{"formula": "rock-salt CaS", "sg": "Fm-3m", "case": "+2.4% biaxial strain in the (001) plane", "xc": "DFT (PBEsol)", "arithmetic mean of the Voigt and Reuss shear moduli [GPa]": 38.33, "E_Hill [GPa]": 92.26, "E_strained − E_unstrained [meV atom⁻¹]": 11.22, "direction-averaged in-plane stress σ_ip (positive for tension) [GPa]": 3.166, "Poisson's ratio (Voigt–Reuss–Hill average)": 0.204}
{"formula": "K4IF3", "sg": "Pm-3m", "xc": "PET-OMAD-S (machine-learned potential)", "arithmetic mean of the Voigt and Reuss shear moduli [GPa]": 11.31, "E_Hill [GPa]": 28.53, "max. Γ phonon freq. (computed cell) [1/cm]": 252.3, "Poisson's ratio (Voigt–Reuss–Hill average)": 0.261, "speed of sound (longitudinal, polycrystalline) [km/s]": 3.730, "transverse sound velocity v_t of the polycrystalline aggregate [km/s]": 2.120}
{"formula": "rock-salt rubidium hydride", "sg": "Fm-3m", "xc": "DFT-LDA", "arithmetic mean of the Voigt and Reuss shear moduli [GPa]": 9.03, "E_Hill [GPa]": 23.28, "elastic modulus C11 [GPa]": 34.72, "elastic modulus C12 [GPa]": 10.30, "elastic modulus C44 [GPa]": 7.36}
{"formula": "MoTaN2", "sg": "P-6m2", "xc": "PET-OMat-S (machine-learned potential)", "arithmetic mean of the Voigt and Reuss shear moduli [GPa]": 184.1, "E_Hill [GPa]": 470.5, "elastic modulus C11 [GPa]": 601.4, "elastic modulus C12 [GPa]": 211.5, "elastic modulus C13 [GPa]": 222.0, "elastic modulus C33 [GPa]": 673.3}
{"formula": "ZnCd2Te3", "sg": "I-4m2", "xc": "DFT (PBEsol)", "arithmetic mean of the Voigt and Reuss shear moduli [GPa]": 16.65, "E_Hill [GPa]": 44.39, "elastic modulus C11 [GPa]": 70.40, "elastic modulus C12 [GPa]": 24.33, "elastic modulus C13 [GPa]": 37.50}
{"formula": "marcasite-type iron diselenide", "xc": "DFT (PBEsol)", "arithmetic mean of the Voigt and Reuss shear moduli [GPa]": 102.8, "E_Hill [GPa]": 247.3, "Poisson's ratio (Voigt–Reuss–Hill average)": 0.203, "speed of sound (longitudinal, polycrystalline) [km/s]": 6.094, "transverse sound velocity v_t of the polycrystalline aggregate [km/s]": 3.719}
{"formula": "magnesium antimonide (Mg3Sb2)", "sg": "C2/m", "xc": "DFT (PBEsol)", "arithmetic mean of the Voigt and Reuss shear moduli [GPa]": 19.13, "E_Hill [GPa]": 50.33, "Poisson's ratio (Voigt–Reuss–Hill average)": 0.315, "speed of sound (longitudinal, polycrystalline) [km/s]": 4.175, "transverse sound velocity v_t of the polycrystalline aggregate [km/s]": 2.168, "Debye temperature from elastic constants [K]": 244.4, "observed": "Mg3Sb2 (P-3m1): shear modulus = 15.7 GPa (resonant ultrasound spectroscopy), Young's modulus = 41 GPa (approximate value), longitudinal speed of sound = 3.79 km/s, transverse speed of sound = 1.984 km/s (polycrystal, resonant ultrasound spectroscopy), Debye temperature = 241 K (single crystal, calorimetric, T^3 term of low-temperature heat capacity)"}
{"formula": "fcc scandium dihydride", "xc": "PET-OMat-S (machine-learned potential)", "arithmetic mean of the Voigt and Reuss shear moduli [GPa]": 47.84, "E_Hill [GPa]": 122.7, "elastic modulus C11 [GPa]": 132.5, "elastic modulus C12 [GPa]": 74.33, "elastic modulus C44 [GPa]": 66.80, "Poisson's ratio (Voigt–Reuss–Hill average)": 0.282}
{"formula": "ScGaN2", "sg": "P3m1", "case": "+1% biaxial strain in the (0001) plane", "xc": "DFT (PBEsol)", "arithmetic mean of the Voigt and Reuss shear moduli [GPa]": 57.20, "E_Hill [GPa]": 152.1, "elastic modulus C11 [GPa]": 251.5, "elastic modulus C12 [GPa]": 117.3, "elastic modulus C13 [GPa]": 117.1}
{"formula": "Ni4ZrHfSi4", "sg": "Cmmm", "xc": "PET-OMAD-S (machine-learned potential)", "arithmetic mean of the Voigt and Reuss shear moduli [GPa]": 65.17, "E_Hill [GPa]": 173.5, "max. Γ phonon freq. (computed cell) [1/cm]": 506.5, "energy of mixing ΔE_mix (reference states: ZrNi2Si2 and HfNi2Si2, both in space group I4/mmm) [meV atom⁻¹]": -0.163, "Poisson's ratio (Voigt–Reuss–Hill average)": 0.331, "speed of sound (longitudinal, polycrystalline) [km/s]": 5.801}
{"formula": "CaCd3O4", "sg": "Pm-3m", "xc": "PET-OMAD-S (machine-learned potential)", "arithmetic mean of the Voigt and Reuss shear moduli [GPa]": 57.33, "E_Hill [GPa]": 149.9, "max. Γ phonon freq. (computed cell) [1/cm]": 393.2, "energy of mixing ΔE_mix (reference states: CdO and CaO, both in space group Fm-3m) [meV atom⁻¹]": -11.37, "Poisson's ratio (Voigt–Reuss–Hill average)": 0.307, "speed of sound (longitudinal, polycrystalline) [km/s]": 5.426}
{"formula": "Bi3Ba", "sg": "Pm-3m", "xc": "PET-OMAD-S (machine-learned potential)", "arithmetic mean of the Voigt and Reuss shear moduli [GPa]": 20.48, "E_Hill [GPa]": 53.37, "elastic modulus C11 [GPa]": 63.60, "elastic modulus C12 [GPa]": 35.96, "elastic modulus C44 [GPa]": 26.66, "Poisson's ratio (Voigt–Reuss–Hill average)": 0.303}